DFT results

| formula | space group | case | theory | remark | result | experiment |
|---|---|---|---|---|---|---|
| GeSnSSe3 | - | sheet, on the lattice of TiSnSSe3 | GGA-PBE | doubtful | conduction band minimum below the vacuum level 5.66 eV | - |
| Ga2NP | R3m, no. 160 | keeping the Al2NP lattice | r²SCAN | - | computed energy gap 0.00 eV | - |
| BaTiO3 | Cmcm, no. 63 | P = 4 GPa | GGA-PBEsol | - | B0 174 GPa | BaTiO3 (P4mm) at ambient pressure: bulk modulus = 162 GPa |
| BN | F-43m, no. 216 | - | GW (G0W0@PBE) | - | computed smallest valence-to-conduction band gap at the same k-point 10.99 eV | BN (hexagonal (layered), P63/mmc): smallest direct gap = 6.42 eV (film, 300 K, photocurrent excitation spectroscopy) |
| Ge2PbC3 | - | sheet, +4.8% biaxial strain in its plane | RPBE | doubtful | WF 4.10 eV | - |
| CsKPdF6 | F-43m | - | HSEsol | - | computed smallest valence-to-conduction band gap at the same k-point 4.487 eV | - |
| Ag3Sn | Pm-3m, no. 221 | - | GGA-PBE | without LO-TO splitting | ω_max(Γ) 135 cm^-1 | - |
| Zn2SO4 | P2/c, no. 13 | -1.5% (001) biaxial strain | LDA | - | volume per atom 13.1 Å³/atom | - |
| ZrPtS4 | P2/m, no. 10 | -4.5% (100) biaxial strain | PET-OMAD-S+D3(BJ) (machine-learned potential) | - | E_strain 33.80 meV/atom; mean biaxial stress (tension positive) -6.901 GPa | - |
| Ba2SnO4 | I4/mmm, no. 139 | - | GGA-PBE | - | G_VRH 51.28 GPa; E_Hill 130.4 GPa; second-order elastic constant C11 169.4 GPa; second-order elastic constant C12 46.43 GPa; second-order elastic constant C13 62.72 GPa | - |
| HAlO2 | Pa-3, no. 205 | +0.8% strain applied along the [001] axis | SevenNet-l3i5 (machine-learned potential) | - | volume per atom 6.9 Å³/atom | unstrained HAlO2 (Pnma): volume = 7.38 Å³/atom (diffraction) |
| Sn2SbI | P4/mmm, no. 123 | - | GGA-PBE | - | heat of formation -0.05 eV/atom | - |
| 2H-WSSe | P63mc, no. 186 | +2% (0001) biaxial strain | GFN1-xTB (tight binding) | doubtful: it relaxed to a cell whose proportions differ from the given one's by over 8% | lowest optical-branch frequency at the BZ center (negative for an imaginary mode) 21.98 cm^-1 | - |
| Cd2ZnS3 | P3m1 | on the lattice of Cd2ZnSe3 | GGA-PBE | - | computed smallest valence-to-conduction band gap at the same k-point 0.837 eV | - |
| CrAu4 | I4/m | +1% uniaxial strain along [100] | GGA-PBE | - | density of states N(E) averaged over approximately EF ± 0.2 eV 0.496 states/eV per atom; spin polarization near EF 28.54 %; largest on-site spin moment 3.562 Bohr magnetons; E_strain 0.335 meV/atom; uniaxial normal stress (compression negative) 0.691 GPa | unstrained CrAu4 (Au4X structure, I4/m): ordered moment = 3.2 μB (for Cr, literature magnetic measurement) |
| hcp Ti | - | +1.6% (0001) biaxial strain | GFN1-xTB (tight binding) | without LO-TO splitting | ω_max(Γ) 305 cm^-1 | - |
| ordered W0.5Mo0.5S2 | - | ultrathin sheet | GFN1-xTB (tight binding) | - | orientationally averaged effective hole mass (harmonic average) 1.170 mₑ | - |
| ordered In0.5Ga1.5NAs | Pm, no. 6 | +0.5% strain applied along the [010] axis | WC | - | density of states N(E) averaged over approximately EF ± 0.2 eV 0.123 states/eV per atom; E_strain 0.159 meV/atom; uniaxial normal stress (compression negative) 0.506 GPa | - |
| ordered Hg0.5Zn0.5Se | P3m1, no. 156 | - | Stillinger-Weber (force field) | - | G_VRH 22.50 GPa; E_Hill 59.88 GPa; second-order elastic constant C11 100.4 GPa; second-order elastic constant C12 47.18 GPa; second-order elastic constant C13 38.57 GPa; second-order elastic constant C33 84.49 GPa | - |
| Al2NP | R3m, no. 160 | - | GGA-PBEsol | - | heat of formation -0.70 eV/atom | - |
| Al5Sb3Bi2 | R3m | - | PET-OMat-S (machine-learned potential) | - | G_VRH 25.75 GPa; E_Hill 64.58 GPa; second-order elastic constant C11 82.47 GPa; second-order elastic constant C12 27.05 GPa; second-order elastic constant C13 21.23 GPa; second-order elastic constant C33 89.72 GPa | - |
| SnSSe | P3m1, no. 156 | P3m1 chemical order, 20% hetero-pairs | rev-vdW-DF2 | - | heat of formation -0.42 eV/atom | - |
| Ca2ScNbO6 | P4/mmm | at 4.5 GPa | vdW-DF | - | volume per atom 13.0 Å³/atom | - |
| CoPtNi | I4mm, no. 107 | - | GGA-PBEsol | doubtful: it includes the strain energy of another functional's geometry | heat of formation -0.03 eV/atom | - |
| Mg3ScGaO6 | R3m | - | SevenNet-l3i5 (machine-learned potential) | without LO-TO splitting | ω_max(Γ) 648 cm^-1 | - |
| ordered Sn0.25Si0.75O2 | Cmmm, no. 65 | - | GGA-PBEsol | - | volume per atom 9.0 Å³/atom | - |
| PbSn4S5 | I4/mmm, no. 139 | - | r²SCAN | - | volume per atom 25.1 Å³/atom | - |
| Si3P4 | P31c | - | RPBE+D3 | doubtful: it includes the strain energy of another functional's geometry | heat of formation -0.01 eV/atom | - |
| SnZr3S2Se6 | Pm, no. 6 | - | r²SCAN+rVV10 | doubtful: it includes the strain energy of another functional's geometry | heat of formation -1.31 eV/atom | - |
| ThP2 | P4/nmm | - | BLYP | - | computed energy gap 0.00 eV | - |
| ordered GaP0.5As0.5 | Cm, no. 8 | +0.8% strain applied along the [001] axis | MACE-MPA-0 (machine-learned potential) | - | E_strain 0.407 meV/atom; uniaxial normal stress (compression negative) 0.733 GPa | - |
| wurtzite ZnTe | P63mc, no. 186 | - | GW (G0W0@PBE) | - | computed energy gap 2.30 eV | ZnTe (P63mc): band gap = 2.3 eV (nanostructure, micro-photoluminescence of single nanowires at room temperature) |